Simulation summary

| compound | space group | case | method | result | experimental value |
|---|---|---|---|---|---|
| Mn3Co4Si | I4/mmm | Al substituting for Si, 1 in 4 | r²SCAN | a 3.987 Å; lattice parameter c 11.31 Å; average distance from the dopant site to its 8 nearest neighbors 2.473 Å; ΔV/V (per-atom volumes) 0.459 % | - |
| YSeF | Pnma | - | GGA-PBEsol | a 11.39 Å; b-axis length 4.052 Å; lattice parameter c 5.559 Å | a = 9.912, b = 4.08, c = 6.314 Å (diffraction, on the paper's own axes) |
| CoHf₂NiSi₂ | No. 160 | antimony on the silicon site (next to 3 Co and 1 Ni), substitution level 1/8 | r²SCAN | a 4.103 Å; lattice parameter c 20.05 Å; average distance from the dopant site to its 4 nearest neighbors 2.568 Å; ΔV/V (per-atom volumes) 1.994 % | - |
| AsIn₄P₂Sb | No. 156 | - | r²SCAN | a 4.315 Å; lattice parameter c 14.23 Å; ρ_calc 5.195 g/cm³; average nearest-neighbor distance ⟨dNN⟩ 2.615 Å; shortest interatomic distance d_min 2.572 Å | - |
| m-HfO₂ | - | magnesium on the hafnium site, x_Mg = 12.5% | r²SCAN | a 5.197 Å; b-axis length 5.129 Å; lattice parameter c 5.247 Å; average distance from the dopant site to its 7 nearest neighbors 2.176 Å; ΔV/V (per-atom volumes) -0.444 % | - |
| As₂O₂Sr₂Zn₃ | No. 139 | - | HSE06 | a 4.100 Å; lattice parameter c 19.03 Å; ρ_calc 5.742 g/cm³; average nearest-neighbor distance ⟨dNN⟩ 2.401 Å; shortest interatomic distance d_min 2.050 Å | a = 4.095 Å |
| B₂F₂O₃Sn | No. 157 | germanium on the tin site, substitution level 1/8 | r2SCAN+rVV10 | a 4.485 Å; lattice parameter c 4.665 Å; average distance from the dopant site to its 3 nearest neighbors 2.066 Å; ΔV/V (per-atom volumes) -0.610 % | - |
| Ga₆LaY₂ | No. 162 | - | r²SCAN | a 7.302 Å; lattice parameter c 4.268 Å | - |
| Mo3NiB3 | Cmcm | Cl substituting for B (next to 2 B), 1 in 18 | r²SCAN | a 3.191 Å; b-axis length 8.561 Å; lattice parameter c 10.76 Å; average distance from the dopant site to its 2 nearest neighbors 2.223 Å; ΔV/V (per-atom volumes) 2.510 % | - |
| Al₄CuNi₂ | No. 38 | - | r²SCAN | a 2.952 Å; b-axis length 2.749 Å; lattice parameter c 22.61 Å; ρ_calc 5.227 g/cm³; average nearest-neighbor distance ⟨dNN⟩ 2.490 Å; shortest interatomic distance d_min 2.457 Å | - |
| Ba₃In₂O₄S₂ | No. 139 | - | r²SCAN | a 4.322 Å; lattice parameter c 23.71 Å | - |
| KIBr6 | C2/m | Rb substituting for K, 1 in 4 | GGA-PBEsol | a 8.489 Å; b-axis length 11.65 Å; lattice parameter c 6.494 Å; average distance from the dopant site to its 6 nearest neighbors 3.447 Å; ΔV/V (per-atom volumes) 0.167 % | - |
| luzonite AsCu₃S₄ | - | bismuth on the arsenic site, substitution level 1/4 | r²SCAN | a 5.300 Å; lattice parameter c 10.63 Å; average distance from the dopant site to its 4 nearest neighbors 2.574 Å; ΔV/V (per-atom volumes) 3.039 % | - |
| Bi₂O₁₀Se₃ | No. 15 | tellurium on the bismuth site, substitution level 1/4 | HSE06 | a 16.19 Å; b-axis length 7.915 Å; lattice parameter c 8.069 Å; average distance from the dopant site to its 7 nearest neighbors 2.421 Å; ΔV/V (per-atom volumes) 1.513 % | - |
| O₂Si | No. 72 | silver on the silicon site (site 1 of 2), substitution level 1/18 | r²SCAN | a 4.968 Å; b-axis length 11.05 Å; lattice parameter c 8.608 Å; average distance from the dopant site to its 4 nearest neighbors 1.979 Å; ΔV/V (per-atom volumes) 1.337 % | - |
| BaFGaSb | No. 129 | - | r²SCAN | a 4.862 Å; lattice parameter c 8.417 Å | - |
| orthorhombic MoO₃ | - | - | r2SCAN+rVV10 | a 13.77 Å; b-axis length 3.677 Å; lattice parameter c 3.907 Å | a = 3.962, b = 13.86, c = 3.697 Å (alpha, orthorhombic layered, powder, Pbnm setting, diffraction, on the paper's own axes) |
| AlCuTi | No. 74 | indium on the aluminum site, substitution level 1/12 | r²SCAN | a 4.963 Å; b-axis length 5.115 Å; lattice parameter c 6.938 Å; average distance from the dopant site to its 6 nearest neighbors 2.586 Å; ΔV/V (per-atom volumes) 1.403 % | - |
| fluorite-type Al₂Pt | No. 225 | zinc on the aluminum site, substitution level 1/16 | r²SCAN | a 5.901 Å; average distance from the dopant site to its 4 nearest neighbors 2.595 Å; ΔV/V (per-atom volumes) -0.009 % | - |
| InGaAl2S6 | R3 | Sn substituting for Al (site 1 of 2), 1 in 6 | r²SCAN | a 6.256 Å; lattice parameter c 17.01 Å; average distance from the dopant site to its 6 nearest neighbors 2.667 Å; ΔV/V (per-atom volumes) 3.363 % | - |
| FHK₂ | No. 123 | strontium on the potassium site (next to 4 F and 2 H), substitution level 1/16 | r²SCAN | a 3.886 Å; lattice parameter c 5.494 Å; average distance from the dopant site to its 6 nearest neighbors 2.487 Å; ΔV/V (per-atom volumes) 2.866 % | - |
| Cd₃HgS₇Zn₃ | No. 160 | - | r²SCAN | a 3.994 Å; lattice parameter c 69.56 Å | - |
| Cr3Si-type Mo₃Si | - | nickel on the molybdenum site, substitution level 1/24 | r²SCAN | a 4.872 Å; average distance from the dopant site to its 14 nearest neighbors 2.812 Å; ΔV/V (per-atom volumes) -0.757 % | - |
| Bi₄Sb₂Se₃Te₆ | No. 156 | chlorine on the selenium site (site 3 of 3), substitution level 1/9 | r2SCAN+D3(BJ) | a 4.291 Å; lattice parameter c 30.47 Å; average distance from the dopant site to its 6 nearest neighbors 3.166 Å; ΔV/V (per-atom volumes) 0.459 % | - |
| Sc4InAl2N7 | R-3m | - | r²SCAN | a 3.119 Å; lattice parameter c 53.24 Å | - |
| CaInMg | No. 62 | - | r²SCAN | a 7.779 Å; b-axis length 4.850 Å; lattice parameter c 8.755 Å; ρ_calc 3.604 g/cm³; average nearest-neighbor distance ⟨dNN⟩ 3.068 Å; shortest interatomic distance d_min 2.917 Å | - |
| CaGaSiZn₂ | No. 119 | - | r²SCAN | a 4.047 Å; lattice parameter c 11.11 Å | - |
| C₂LiO₂ | No. 12 | silicon on the carbon site (site 2 of 2), substitution level 1/20 | HSE06 | a 7.390 Å; b-axis length 9.560 Å; lattice parameter c 3.326 Å; average distance from the impurity site to its closest neighbour 1.551 Å; ΔV/V (per-atom volumes) 1.557 % | - |
| IrPS3Se | P-1 | Bi substituting for Se, 1 in 6 | r2SCAN+D3(BJ) | a 5.798 Å; b-axis length 6.900 Å; lattice parameter c 6.905 Å; average distance from the dopant site to its 3 nearest neighbors 2.671 Å; ΔV/V (per-atom volumes) 1.012 % | - |
| Ag₃Co₄Ni | No. 25 | iron on the nickel site, substitution level 1/4 | r²SCAN | a 2.649 Å; b-axis length 8.425 Å; lattice parameter c 4.885 Å; average distance from the dopant site to its 10 nearest neighbors 2.557 Å; ΔV/V (per-atom volumes) 0.723 % | - |
| B₃RhW₃ | No. 63 | carbon on the boron site (next to 2 B), substitution level 1/18 | r²SCAN | a 3.191 Å; b-axis length 8.646 Å; lattice parameter c 11.06 Å; average distance from the dopant site to its 2 nearest neighbors 1.805 Å; ΔV/V (per-atom volumes) -0.153 % | - |
| K3Ag3As2 | R-3m | Si substituting for As, 1 in 8 | r²SCAN | a 5.974 Å; lattice parameter c 21.51 Å; average distance from the dopant site to its 3 nearest neighbors 2.501 Å; ΔV/V (per-atom volumes) 0.012 % | - |